DFT results

When GaSe (P63mc) is measured, the band gap is 3.0 eV (film, 2 layers, 77 K, scanning tunnelling spectroscopy). According to HSE06@PBE, a two-dimensional (2D) nanosheet of δ-gallium monoselenide (4L) has a theoretical bandgap of 1.8 eV.

At the DFT (PBEsol) level, trigonal Na4O6SeTe (P3) shows a theoretical bandgap of 3.5 eV.

In the lab, bulk TaTe2 (C2/m) shows a band gap of 0 eV (metallic, no gap). At the DFT (PBE) level, 1T'-tantalum(IV) telluride(010) (C2/m) (thickness t = 7.2 Å) shows a theoretical bandgap of 0.0 eV.

Experiment gives bulk SnS2 (P-3m1) a band gap of 2.2 eV (298 K, direct). According to DFT (PBE), the (110) surface of SnS2 (Pa-3) (4.5 Å film) (remark: doubtful: the cells may differ in a second way, such as a distortion that only some of them made, so their differences needn't come from the stated change) has a theoretical bandgap of 1.7 eV.

According to DFT (PBEsol), tetragonal CoFe2Ni(100) (I-4m2) (thickness t = 3.5 Å) has a theoretical bandgap of 0.0 eV.

At the r2SCAN+rVV10 level, monoclinic GeNiPdSi(001) (P21) (thickness t = 16.7 Å) shows a theoretical bandgap of 0.0 eV.

At the DFT (PBEsol) level, trigonal Cu2HfP2(0001) (P-3m1) (thickness t = 18.2 Å) shows a theoretical bandgap of 0.0 eV.

As measured, Cu2MgO3 (Pmmn) has a band gap of 1.0 eV. According to revPBE+D3(BJ), güggenite (Cu2MgO3) has a theoretical bandgap of 0.0 eV.

According to HSE06@PBE, monoclinic Pb6SSe5 (C2/m) has a theoretical bandgap of 0.8 eV.

According to HSE06+D3(BJ), In2AlGaP3As (Pm) has a theoretical bandgap of 1.1 eV.

At the DFT (PBE) level, trigonal AlGaN2(11-20) (P3m1) (thickness t = 7.9 Å) shows a theoretical bandgap of 2.2 eV.

As measured, AgBr (Fm-3m) has a band gap of 2.5 eV (powder, UV-vis diffuse reflectance). According to r2SCAN meta-GGA, rock-salt silver monobromide (Fm-3m) has a theoretical bandgap of 1.3 eV.

According to DFT-LDA, tetragonal Mo3W4 (I4/mmm) has a theoretical bandgap of 0.0 eV.

According to DFT (PBE), a (001) surface slab of manganese monophosphide (thickness of about 9 Å, with substitution of the outermost P by B) has a theoretical bandgap of 0.0 eV.

At the revTPSS level, WTaGeSi3 (P4mm) shows a theoretical bandgap of 0.0 eV.

At the DFT (PBEsol) level, PtNiGe2 (Pmn21) shows a theoretical bandgap of 0.0 eV.

According to HSE06@PBE, tetragonal BiNaSe2 (I41/amd) (remark: doubtful: the k-points may have missed a band edge, or a crossing of bands) has a theoretical bandgap of 0.9 eV.

According to DFT (PBE), hexagonal AsSr(10-10) (P-62m) (thickness t = 7.1 Å) has a theoretical bandgap of 0.0 eV.

At the DFT (PBEsol) level, the (110) surface of NaAgO (I4/mmm) (19.9 Å film) shows a theoretical bandgap of 1.4 eV.

Experiment gives bulk NiAl3 (Pnma) a band gap of 0 eV (metallic, no gap). According to DFT (PBEsol), the (010) surface of NiAl3 (Pnma) (11.1 Å film) has a theoretical bandgap of 0.0 eV.

When Al0.5In0.5N (alloy, wurtzite, P63mc) is measured, the optical gap is 2.56 eV (film, sputtered on sapphire, degenerate n-type 10^20-10^21 cm-3, Burstein-Moss shifted). According to PBE0@PBE, trigonal AlInN2(11-20) (P3m1) (thickness t = 8.3 Å) has a theoretical bandgap of 2.8 eV.

According to DFT (PBE), hexagonal N2TaV(11-20) (P-6m2) (thickness t = 8.5 Å) has a theoretical bandgap of 0.0 eV.

According to DFT (PBEsol), tetragonal CdMgSe2(110) (I-42d) (thickness t = 8.5 Å) has a theoretical bandgap of 2.0 eV.

Experimentally, Si0.5Ge0.5 (alloy, amorphous) has an optical gap of 1.45 eV (film, hydrogenated a-Si,Ge:H, about 50 at.% Ge, glow discharge, Tauc plot). According to GLLB-SC, tetragonal GeSi (I-4m2) has a theoretical bandgap of 0.8 eV.

According to PBE0@PBE, monoclinic In6SSe5 (Cm) has a theoretical bandgap of 1.7 eV.

According to DFT (PBEsol), a (001) surface slab of cobalt metal (thickness of about 9 Å, with substitution of the outermost Co by Ru) has a theoretical bandgap of 0.0 eV.

Experiment gives bulk BaZn2As2 (tetragonal ThCr2Si2-type (beta), I4/mmm) a band gap of 0.23 eV (ceramic, four-probe dc conductivity). According to DFT (PBEsol), the (101) surface of beta-BaZn2As2 (I4/mmm) (11.7 Å film) has a theoretical bandgap of 0.3 eV.

Experiment gives bulk CdSnO3 (perovskite) a band gap of 3.0 eV. At the DFT (PBE) level, monoclinic cadmium metastannate(001) (C2/m) (thickness t = 14.4 Å) shows a theoretical bandgap of 0.9 eV.

According to HSE06@PBE, the (001) surface of LiAlO2 (P41212) (7.9 Å film) has a theoretical bandgap of 5.4 eV.

According to DFT (PBE), a (110) surface slab of boron monophosphide (thickness of about 10 Å, with substitution of the outermost P by As) has a theoretical bandgap of 0.5 eV.

At the HSEsol level, orthorhombic Hg2Te3Zn(010) (Imm2) (thickness t = 20.6 Å) shows a theoretical bandgap of 0.9 eV.

At the HSE06@PBE level, Ge2Si (C2/m) shows a theoretical bandgap of 1.0 eV.